Computed values

## PbEuCu2F8 (I422)
DFT-r2SCAN results
enthalpy of formation: -2.7 eV per atom

## LaAcTh2As4 (P2/m)
r²SCAN+rVV10 results
enthalpy of formation: -1.7 eV per atom

## MgCu2P2 (P-3m1)
DFT-r2SCAN results
enthalpy of formation: -0.3 eV per atom

## LaZn11 (I41/amd)
DFT-r2SCAN results
enthalpy of formation: -0.3 eV per atom
expt.: formation enthalpy -257 kJ/mol (give or take 0.024, at 298 K, by solution calorimetry in tin)

## Li2AgBi (F-43m)
DFT-r2SCAN results
enthalpy of formation: -0.4 eV per atom

## BaMgZn2Ge2 (P-3m1)
DFT-r2SCAN results
enthalpy of formation: -0.4 eV per atom

## Y6Rh5Cu (Cmmm)
DFT-r2SCAN results
enthalpy of formation: -0.8 eV per atom

## Ta4GaC2P (P-6m2)
DFT-r2SCAN results
enthalpy of formation: -0.7 eV per atom

## CaPdAs2 (Cmcm)
DFT-r2SCAN results
enthalpy of formation: -0.8 eV per atom

## Li(O2)4 (P2/m)
r²SCAN+rVV10 results
enthalpy of formation: -0.4 eV per atom

## CeRuH5 (Immm)
DFT-r2SCAN results
enthalpy of formation: -0.4 eV per atom

## MgFeV(P2O7)2 (P1)
r²SCAN+U results
enthalpy of formation: -2.5 eV per atom

## LaCoAl (Pbcm)
DFT-r2SCAN results
enthalpy of formation: -0.3 eV per atom

## SrPdAsO6 (P312)
DFT-r2SCAN results
enthalpy of formation: -1.4 eV per atom

## La6Pd2Au (Immm)
DFT-r2SCAN results
enthalpy of formation: -0.6 eV per atom

## Cu6MnO8 (Fm-3m)
r²SCAN+U results
enthalpy of formation: -1.0 eV per atom

## C14H14Br2N6O (P-1)
r²SCAN+rVV10 results
enthalpy of formation: -0.1 eV per atom

## Mg8Sb (I4/mmm)
DFT-r2SCAN results
enthalpy of formation: -0.1 eV per atom

## C25H34O3 (P1)
r²SCAN+rVV10 results
enthalpy of formation: -0.2 eV per atom

## CaLa2Ru (C2/m)
DFT-r2SCAN results
enthalpy of formation: -0.2 eV per atom

## Ba2YAlO5 (P2_1/c)
DFT-r2SCAN results
enthalpy of formation: -3.4 eV per atom

## La2Ni (C2/m)
DFT-r2SCAN results
enthalpy of formation: -0.2 eV per atom

## Ba3Sr3Ag4 (Amm2)
DFT-r2SCAN results
enthalpy of formation: -0.2 eV per atom

## CePt2Ge2 (P4/nmm)
DFT-r2SCAN results
enthalpy of formation: -1.0 eV per atom